With GGA-PBE, we obtain for Li6PBi in P-6m2, #187 a lowest optical phonon frequency at Γ (imaginary shown as negative) of 78.47 cm-1.

With PET-OMAD-S (machine-learned potential), we obtain for InGaPAs in P3m1, #156 (-2.4% (0001) biaxial strain) (remark: without LO-TO splitting) a highest-frequency Γ mode without LO–TO splitting of 319 cm-1.

With r2SCAN meta-GGA, we obtain for LiTa2O5 in Pnma, #62 a crystallographic density Dx of 7.384 g/cm^3, an avg. NN distance rNN of 1.909 Å, a unit-cell edge length a of 7.634 Å, a b of 7.516 Å, a unit-cell parameter c of 7.037 Å and an average distance from the Ta site to the atoms in its nearest-neighbour shell of 1.908 Å.

With DFT-LDA, we obtain for CuCo2S4 in Fd-3m (at 2.5 GPa) a density of states N(E) averaged over approximately EF ± 0.4 eV of 0.462 states/eV per atom.

With DFT-LDA, we obtain for cubic perovskite PbSnO3 in Pm-3m (at 9 GPa) a calculated direct gap Eg,dir of 2.239 eV. Experimentally, PbSnO3 (Fd-3m) at ambient pressure has a band gap of 2.8 eV (powder, UV-vis diffuse reflectance).

With B3LYP, we obtain for InGaPSb in R3m, #160 (-1% (0001) biaxial strain) a calculated band gap of 0.00 eV.

With GGA-PBEsol, we obtain for cubic KNbO3 (+2% (001) biaxial strain) a strain-induced change in total energy of 13.20 meV per atom and a mean in-plane normal stress in the tension-positive convention of 8.310 GPa.

With GGA-PBE, we obtain for SnSiO4 in Cmmm (+4.5% shear strain between [010] and [100]) an electron band mass of 0.27 m_0.

With HSE06 hybrid DFT, we obtain for VCr2AlO6 in R3, #146 (remark: not the ground state) a calculated band gap of 3.25 eV.

Calculations on La12Co6In in Im-3, #204 with GGA-PBE yield an enthalpy of formation of -0.17 eV/atom.

With DFT-LDA, we obtain for WS2 in P-3m1, #164 a density of states N(E) averaged over approximately EF ± 0.2 eV of 0.361 states/eV per atom, a ⟨vF⟩ of 4.588 10⁵ m/s and a relative energy vs. the 2H polytype of 297.7 meV per atom.

Calculations on Pt6GeAl in P4/mmm, #123 (pressure: 1.5 GPa) with GGA-PBEsol yield a unit-cell edge length a of 3.881 Å, a unit-cell parameter c of 7.797 Å, a crystallographic density Dx of 17.95 g/cm^3 and an avg. NN distance rNN of 2.733 Å.

Calculations on Bi2Ga2Al2S9 in Pbam, #55 with MACE-MPA-0 (machine-learned potential) yield a lowest optical phonon frequency at Γ (imaginary shown as negative) of -150.3 cm-1.

With GGA-PBEsol, we obtain for monoclinic Nb6C5 in C2/m, #12 (+2.4% (001) biaxial strain) a unit-cell edge length a of 5.572 Å, a b of 9.628 Å, a unit-cell parameter c of 5.371 Å, a crystallographic density Dx of 7.593 g/cm^3, an avg. NN distance rNN of 2.140 Å and a minimum distance from C to its nearest neighbors of 2.101 Å. In the lab, Nb6C5 (C2/m) shows a = 5.447, b = 9.435, c = 5.447 Å (diffraction, on the paper's own axes).

Calculations on wurtzite GaP in P63mc, #186 (ε_[0001] = -1.6%, uniaxial) with r2SCAN meta-GGA yield a strain-induced change in total energy of 3.191 meV per atom and a uniaxial stress σ (positive in tension) of -3.039 GPa.

With GGA-PBE, we obtain for LuSi2TaO8 in I-4, #82 (+2.4% (001) biaxial strain) a (001) out-of-plane strain of -2.109 %.